{"compound": "Mg3TiO5", "space_group": "C2/c", "method": "r²SCAN", "average volume per atom [Å3/atom]": 10}
{"compound": "Cd₃Cr₉S₁₆", "space_group": "P4̄m2", "method": "r²SCAN", "average volume per atom [Å3/atom]": 19}
{"compound": "Nb₃CrSb₈", "space_group": "Pm", "method": "r²SCAN", "average volume per atom [Å3/atom]": 23}
{"compound": "α-AgF₂", "experiment": "volume 13.80 Å³/atom (diffraction)", "method": "r²SCAN", "average volume per atom [Å3/atom]": 14}
{"compound": "BaGeO₂", "space_group": "Cmcm", "method": "r²SCAN", "average volume per atom [Å3/atom]": 20}
{"compound": "zinc blende GaP", "space_group": "F4̄3m", "experiment": "volume 20.24 Å³/atom (diffraction)", "method": "r²SCAN", "average volume per atom [Å3/atom]": 20}
{"compound": "Ni₃PdH", "space_group": "Pm3̄m", "method": "GGA-PBEsol", "average volume per atom [Å3/atom]": 10}
{"compound": "TcMn₂C", "space_group": "Pnma", "method": "r²SCAN", "average volume per atom [Å3/atom]": 11}
{"compound": "In₅SnBi₃", "space_group": "P4̄3m", "method": "r²SCAN+rVV10", "average volume per atom [Å3/atom]": 36}
{"compound": "AlZrMoS₅", "space_group": "R3̄m", "method": "r²SCAN+rVV10", "average volume per atom [Å3/atom]": 20}
{"compound": "YNbO₃", "space_group": "Pca2₁", "method": "r²SCAN", "average volume per atom [Å3/atom]": 13}
{"compound": "Ni₃AgAs₃", "space_group": "Pmmn", "method": "r²SCAN+rVV10", "average volume per atom [Å3/atom]": 15}
{"compound": "NbVCr₂Al₂", "space_group": "P3̄m1", "method": "r²SCAN", "average volume per atom [Å3/atom]": 15}
{"compound": "Sr₂Bi₃RuO₁₂", "space_group": "C2", "method": "r²SCAN", "average volume per atom [Å3/atom]": 15}
{"compound": "Al3O5", "space_group": "Immm", "method": "r²SCAN", "average volume per atom [Å3/atom]": 9}
{"compound": "MoSi₃", "space_group": "Pmma", "method": "r²SCAN", "average volume per atom [Å3/atom]": 16}
{"compound": "CuSeO₄", "space_group": "Pnma", "method": "r²SCAN+rVV10", "average volume per atom [Å3/atom]": 12}
{"compound": "Ru₂AgP₃", "space_group": "Cmc2₁", "system": "no spin", "method": "r²SCAN+rVV10", "average volume per atom [Å3/atom]": 15}
{"compound": "cubic SrTcO₃", "method": "r²SCAN", "average volume per atom [Å3/atom]": 12}
{"compound": "PtAu₂ZrO₅", "space_group": "Pm", "method": "r²SCAN", "average volume per atom [Å3/atom]": 13}
{"compound": "delafossite CuFeO₂", "experiment": "volume 11.41 Å³/atom (diffraction)", "method": "r²SCAN+U+rVV10", "average volume per atom [Å3/atom]": 11}
{"compound": "Si2Se3", "space_group": "Cmcm", "method": "r²SCAN+rVV10", "average volume per atom [Å3/atom]": 27}
{"compound": "GeMoO₄", "space_group": "P2/c", "method": "r²SCAN", "average volume per atom [Å3/atom]": 10}
{"compound": "ScCrO₂", "space_group": "P2/c", "method": "r²SCAN", "average volume per atom [Å3/atom]": 13}